{"formula": "Re₅Ga", "sg": "Cmmm, no. 65", "xc": "PBEsol", "remark": "without LO-TO splitting", "highest phonon wavenumber at q = 0 (without LO–TO splitting) [cm-1]": 212}
{"formula": "Sr₂SbBr", "sg": "I4₁/amd, no. 141", "xc": "LDA", "ΔHf [eV/atom]": -1.64}
{"formula": "SrIr2O6", "sg": "P-31m", "case": "+3.6% shear strain between [11-20] and [1-100]", "xc": "HSE06", "maximum site-projected spin moment [μB]": 0.001}
{"formula": "TiAg", "sg": "P4/mmm, no. 123", "xc": "r2SCAN", "atomic volume [Å³/atom]": 16.8, "experiment": "volume = 17.17 Å³/atom (diffraction)"}